Simulation summary

1. K2NaGaI4 (P2/m, monoclinic): DFT-PBEsol B0 15 GPa
2. Sc6Sb2P (P-62m, hexagonal): vdW-DF-cx B0 87 GPa
3. TiTa5Pt2 (P-4m2, tetragonal): PET-OMat-S (machine-learned potential) B0 199 GPa
4. Pt5Cu3 (R-3m, rhombohedral): EAM (force field) B0 224 GPa
5. Ga2In8As3PSb6 (Pm, monoclinic): PET-MAD-S 1.6 (machine-learned potential) B0 49 GPa
6. ZrPtPd4 (F-43m, cubic): hybrid DFT (HSE06) B0 192 GPa
7. Y5RuAg4 (P4/mmm, tetragonal): DFT-PBEsol B0 83 GPa
8. Zr3In2Al (P4/mmm): SevenNet-0 (machine-learned potential) B0 96 GPa
9. ZrWO4 (I41/amd, tetragonal): DFT-PBEsol B0 287 GPa
10. GaAlO3 (R3c, rhombohedral): DFT-PBEsol B0 230 GPa
11. Ni2AgIn2 (P-3m1, trigonal): PET-OMat-S (machine-learned potential) B0 95 GPa
12. Hf4NiGe4 (C2/m, monoclinic): DFT-PBEsol B0 153 GPa
13. PdGa4Al (I4/mcm, tetragonal): rVV10 B0 69 GPa
14. AlSb (aluminium antimonide): AFQMC B0 63 GPa [experiment: bulk modulus = 58.2 GPa]
15. Fe2Co2Ni5Au3 (Cm, monoclinic): EAM (force field) B0 142 GPa
16. InBiSe2 (Cm): DFT (r2SCAN) B0 24 GPa